* Sn1 Te1 Zr1 [P4/nmm], $\mathrm{Pb_{Zr}}$ defect, on 1 of 8 sublattice sites: AM05 density of states within about 0.4 eV of the Fermi energy 0.269 states/eV per atom
* Ge1 S2 Sn1 [Pmc2$_{1}$], nanosheet, N = 2 layers: rev-vdW-DF2 (remark: doubtful) conduction-band effective mass 0.65 m₀
* ScTaPb4 [F222]: r²SCAN density of states within about 0.4 eV of the Fermi energy 0.534 states/eV per atom
* Ag3 Al4 Ni1 [R$\bar{3}$m]: GGA-PBEsol density of states within about 0.4 eV of the Fermi energy 0.388 states/eV per atom
* InGaAlN3 [Cm], Si substituting for In (site 1 of 2), 1 in 6: LDA (remark: doubtful: it includes the strain energy of another functional's geometry) substitutional energy -1.76 eV
* Cl8 Hf1 Ti1 [P2]: PET-MAD-S 1.6+D3(BJ) (machine-learned potential) formation energy per atom -2.02 eV per atom
* C4 Ge1 Si4 Sn1 [P3m1], neutral $\mathrm{V_{C}}$ defect (site 1 of 4), 30-atom supercell, referenced to the pure elements: r²SCAN (remark: doubtful: a reported test of magnetic order or of stability may not show what is said of it) ΔE$_{f}$ -1.33 eV
* La2 Sb1 [I4/mmm], $\mathrm{As_{Sb}}$ defect, on 1 of 10 sublattice sites: GGA-PBEsol density of states within about 0.4 eV of the Fermi energy 1.155 states/eV per atom
* Al1 Ga1 Mg3 O6 [R3m], neutral $\mathrm{V_{O}}$ defect (site 3 of 6), 44-atom supercell, referenced to the pure elements: r²SCAN ΔE$_{f}$ 6.31 eV
* Ti2SiGe [C2/m], (100) surface, 11.1 Å film: GGA-PBEsol work function Φ 3.76 eV
* As1 Cl2 Cs1 Sr2 [P$\bar{6}$m2], neutral $\mathrm{V_{As}}$ defect, 24-atom supercell, referenced to the pure elements: MACE-MPA-0 (machine-learned potential) ΔE$_{f}$ 3.11 eV
* N2 Si1 Zn1 [R$\bar{3}$m]: GGA-PBEsol a 2.821 Å, unit-cell parameter c 14.90 Å
* Ni1 P1 S3 [C2/m]: rVV10 largest local magnetic moment (spin contribution) 1.178 μ_B [experiment: ordered moment 1.05 μB (monoclinic layered honeycomb, for Ni, quoted from earlier experiment)]
* Hf1 N6 Nb2 Ti1 Zr2 [Amm2]: revPBE (remark: doubtful: the cell and its end members may not have kept one structure) ΔH$_{mix}$ relative to HfZrNbN$_{3}$ (I4mm) and TiZrNbN$_{3}$ (I4mm) 3.505 meV per atom
* As3 Ga1 In2 [P3m1], (11$\bar{2}$0) surface, 6.4 Å thick film: LDA calculated minimum direct energy gap 0.662 eV
* Cd3 Mg1 O8 Zn4 [Cm]: PW91 calculated largest eigenvalue gap in the neighborhood of the Fermi level 0.606 eV, calculated energy separation between the highest filled and lowest empty states 0.606 eV
* Cd2 S3 Se1 Zn2 [Pm], $\mathrm{Sb_{S}}$ defect (site 2 of 3), with 8.33% antimony: r²SCAN a 7.032 Å, unit-cell parameter b 4.062 Å, unit-cell parameter c 7.085 Å, doped-site bond distance d$_{avg}$, averaged over the 4 nearest neighbours 2.646 Å, relative change in volume per atom 2.106 %
* Al1 Ga1 In2 Sb4 [Pm], neutral $\mathrm{V_{Sb}}$ defect (next to 1 Ga and 3 In), 32 atoms/cell: GGA-PBE (remark: doubtful) total spin moment m$_{s}$ of the cell 0.309 μ_B, largest local magnetic moment (spin contribution) 0.030 μ_B
* Ge1 Pt8 Si3 [Pm]: LDA formation energy per atom -0.58 eV per atom
* 9R-ZnS [R3m], (11$\bar{2}$0) surface, 3.8 Å thick film: GGA-PBEsol calculated bandgap energy 3.06 eV [experiment: bulk ZnS (zincblende, F-43m): band gap 3.7 eV (300 K)]
* In2 Pt1, thin (111)-oriented layer, thickness ≈ 15 Å, Sn substituted for the outermost In: GGA-PBEsol work function Φ 4.36 eV
* Cr1 Se4 W1 [P$\bar{6}$m2], neutral $\mathrm{V_{Se}}$ defect (next to 3 Cr), 24 atoms/cell: rev-vdW-DF2 (remark: doubtful) total spin moment m$_{s}$ of the cell 4.065 μ_B, largest local magnetic moment (spin contribution) 1.728 μ_B
* Al1 Bi2 O6 Sc1 [R3], $\mathrm{Sn_{Bi}}$ defect (site 1 of 2), on 1 of 6 sublattice sites: GGA-PBE (remark: doubtful) total spin moment m$_{s}$ of the cell 0.126 μ_B, largest local magnetic moment (spin contribution) 0.045 μ_B
* Br1 Cl3 Na4 [Immm], $\mathrm{Mg_{Na}}$ defect (site 1 of 3), doped with 6.25% magnesium and biaxially strained by -0.75% in the (100) plane: GGA-PBEsol calculated largest eigenvalue gap in the neighborhood of the Fermi level 4.261 eV, calculated energy separation between the highest filled and lowest empty states 0.000 eV